r²SCAN+rVV10 gives orthorhombic Ag2SiSe3 in Cmc21 a calculated electronic band gap of 0.92 eV.
HSE gives trigonal Na2Al2O(BO3)2 in P-31c a calculated electronic band gap of 6.10 eV.
r²SCAN+U predicts that a neutral O vacancy defect (Vac_O) in orthorhombic KNa2FeO3 in Pnma (under oxygen-rich conditions) has a ΔE_f of 4.04 eV.
RPBE predicts that the (110) facet of tetragonal BaCuAgBiSb in P4/nmm (remark: relaxed again to a volume 8% larger than its try's) has a RPBE adsorption energy of H of 0.28 eV, a RPBE adsorption energy of S of -0.81 eV and a RPBE adsorption energy difference E_ads(H) − E_ads(S) of 1.08 eV.
r²SCAN+rVV10 predicts that orthorhombic TiSCl in Pmmn has a shear elastic modulus of 27 GPa and an elastic modulus (E) of 63 GPa.
r²SCAN gives the (110) facet of half-Heusler MnNiSb an E_vac − E_F of 4.54 eV.
derived from HSE06, and from the study of doping limits (r²SCAN, against HSE06's band edges) predicts that sulvanite-type Cu3NbTe4 has an energy difference between the n-type and p-type doping limits of 1.85 eV.
As measured, SbAs (R-3m) has a volume of 25.35 Å³/atom (diffraction). r²SCAN+D4 gives rhombohedral SbAs in R3m a volume per atom of 25.9 A^3/atom.